Compound; Space group; Case; Functional; Remark; Result; observed
Sc2Ti2Ir3; R-3m; uniaxial [1-100] strain of -1.5%; PBEsol; -; volume 17.0 Å³/atom; -
Mn5Pt; P-62m; -; vdW-DF-cx; -; density of states within about 0.2 eV of the Fermi level 1.244 states/eV per atom; -
AgSbF4; P4/mmm; -; PBEsol; -; volume 14.4 Å³/atom; -
AlB2-type zirconium boride; P6/mmm; ε = +2% along [0001], all other strain components zero; SevenNet-l3i5 (machine-learned potential); -; "energy relative to the unstrained cell 5.349 meV/atom; uniaxial stress, positive in tension 8.093 GPa"; -
InYSe2; Cmme; -; r²SCAN; -; "density 5.851 g/cm³; mean distance to the nearest neighbour 3.048 Å; lattice constant a 7.258 Å; lattice constant b 15.51 Å; lattice constant c 3.649 Å; mean distance from the Se site to its 7 nearest neighbours 3.076 Å"; -
TaMo2BC; Pmc21; -; MACE-MPA-0 (machine-learned potential); -; formation energy -0.09 eV/atom; -
caesium bismuth telluride; C2/m; (100) plane strained biaxially by +2%, remaining dimensions unchanged; HSE06; -; computed band gap 0.87 eV; unstrained CsBi4Te6 (C2/m): band gap = 0.1 eV (approximate value)
ordered Al0.5Ga0.5Te; Cm; -; r2SCAN+D3(BJ); -; volume 30.9 Å³/atom; -
hafnium triselenide; P21/m; uniaxial [100] strain of +2%; HSE06+D3; -; "longest distance from Se to its first shell of neighbours 2.898 Å; mean transverse strain -0.230 %"; -
wurtzite CdSe; P63mc; -2.4% uniaxial strain along [1-100]; PBEsol; -; volume 27.9 Å³/atom; unstrained CdSe (P63mc): volume = 28.05 Å³/atom (diffraction)
C6Cl2N2S4; P21/c; pressurized to 2 GPa; rVV10; doubtful; hole mass (harmonic mean over directions) 1.698 m_e; -
DyRu2Si2; I4/mmm; -; r²SCAN; -; volume 16.6 Å³/atom; volume = 16.04 Å³/atom (diffraction)